Within HSE06@PBE, CdZnSSe in Pmm2, No. 25 ((001) biaxial strain, ε = +0.8%) is found to have a computed E_g (direct) of 1.766 eV. In experiments on Cd0.5Zn0.5S0.5Se0.5 (wurtzite, P63mc), the band gap is 2.45 eV (film, 300 K, optical transmission). Within DFT (PBE), ScInGaN3 in C2/m, No. 12 is found to have a computed E_g (direct) of 1.878 eV.